compound; space group; case; experiment; functional; remark; result
LaPtSi; I41md; -1.5% biaxial strain in the (001) plane; -; HSE12; doubtful; strain energy Es 4.969 meV/atom
As3Au4Ca4P; Fmm2; -; -; r²SCAN; -; "electronic density of states near the Fermi level (within about 0.4 eV) 0.210 states/eV per atom; maximum zone-centre vibrational frequency of the computational cell 323.9 cm-1; mixing energy relative to CaAuAs and CaAuP in the P-6m2 structure -0.772 meV/atom"
AlIn5P6; P3m1; -; -; HSE; -; formation energy -0.38 eV/atom
Pb3Sn2Se2Te3; R3m; -; -; MACE-MPA-0 (machine-learned potential); -; formation energy -0.43 eV/atom
B2O6PtSr; R-3; under biaxial strain of +3% in the (11-20) plane; -; r²SCAN; -; "strain energy Es 12.67 meV/atom; direction-averaged in-plane stress σip (positive for tension) 5.747 GPa"
Y2S2BrI; Pmm2; -; -; rVV10; doubtful; direction-averaged hole mass mh (harmonic mean) 1.033 mₑ
AlAuSe2; R-3m; with the lattice vectors of AuAlS2; -; r²SCAN; without LO-TO splitting; top zone-centre optical mode 448 cm-1
AgBaPdZn; R3m; -; -; r2SCAN-L; -; volume 25.1 Å^3/atom
Y6Pd2LiAg3; I4mm; -; -; BLYP; -; electronic density of states near the Fermi level (within about 0.4 eV) 0.807 states/eV per atom
HfSe2Te2Zr; C2/m; under biaxial strain of -1.6% in the (100) plane; -; r2SCAN+rVV10; -; "electronic density of states near the Fermi level (within about 0.2 eV) 0.125 states/eV per atom; strain energy Es 5.116 meV/atom; direction-averaged in-plane stress σip (positive for tension) -1.783 GPa"
Bi3SbSe3Te3; R3m; -; -; optPBE-vdW; -; formation energy -0.29 eV/atom
Ba10CaLa; I4/mmm; -; -; HSE; -; formation energy 0.05 eV/atom
Cd2Hg2S3Se; P3m1; -; -; GGA-PBEsol; without LO-TO splitting; top zone-centre optical mode 284 cm-1
magnesium monoxide; -; -; thermal conductivity 60 W/(m K) (295 K); GGA-PBEsol; -; "mean κ_lat (T = 300 K) 56.26 W/(m K); orientation-averaged phonon thermal conductivity at 300 K for isotopically pure material 64.31 W/(m K)"
YTi2Mn3; P4/mmm; -; -; r²SCAN; doubtful; "electronic density of states near the Fermi level (within about 0.2 eV) 1.053 states/eV per atom; DOS spin polarization near EF -40.68 %; largest local magnetic moment (spin contribution) 3.621 μB"
CuTa8; I4/mmm; -; -; HSE03; -; theoretical bandgap energy 0.00 eV
TaGeSi; P4/mmm; -; -; vdW-DF2; -; electronic density of states near the Fermi level (within about 0.2 eV) 0.314 states/eV per atom
AgCuHgS4Sn; I-4; -; -; PBE0; -; volume 23.1 Å^3/atom
cubic perovskite lanthanum iron oxide; -; -; LaFeO3 (orthorhombic perovskite, Pnma): saturation moment per atom 0.0088 μB (single crystal, in a saturating field, weak ferromagnetic moment of canted antiferromagnet); GGA-PBEsol; -; magnetic moment per atom 0.53 μB/atom
CdSSe3Sn3; R3m; -; -; GGA-PBEsol; -; volume 24.7 Å^3/atom
AlAs2Ga4Sb3; Imm2; -; -; HSEsol; -; volume 25.8 Å^3/atom
half-Heusler CoMnTe; -; -; -; r²SCAN; without LO-TO splitting; top zone-centre optical mode 240 cm-1
NiPSi; F-43m; -; -; r²SCAN; -; "electronic density of states near the Fermi level (within about 0.2 eV) 0.512 states/eV per atom; ⟨vF⟩ 5.813 10⁵ m/s; ħω_p (directional average) 6.087 eV; ρ0λ averaged over transport directions 8.626 10⁻¹⁶ Ω m²"
BaCa3Pd; Pm-3m; -; -; r²SCAN; without LO-TO splitting; top zone-centre optical mode 187 cm-1
GeO8SiZr2; I-4m2; -; -; SevenNet-0 (machine-learned potential); -; formation energy -2.81 eV/atom
AuSe4W; P2/m; -; -; r²SCAN; -; "ρ 8.014 g cm⁻³; mean NN distance 2.517 Å; lattice parameter a 5.550 Å; lattice constant b 3.517 Å; lattice parameter c 7.396 Å; angle between the a and c axes of the conventional cell 90.75 degrees"
A15 V3Sn; Pm-3n; -; -; r2SCAN+SOC; -; electronic density of states near the Fermi level (within about 0.2 eV) 1.425 states/eV per atom
C6HfSn2Ti3; P3m1; -; -; B1WC; -; theoretical minimum direct energy gap 1.986 eV
Ge3Si3Sn4; Imm2; -; -; r²SCAN; -; volume 26.5 Å^3/atom
Hf2NbO8Sc; I-4; -; -; r²SCAN; -; formation energy -3.54 eV/atom
aluminum orthoniobate; F-43m; -; -; BLYP; without LO-TO splitting; top zone-centre optical mode 990 cm-1
Mg6O8Zr; Fm-3m; -; -; RS-DDH; -; theoretical bandgap energy 7.48 eV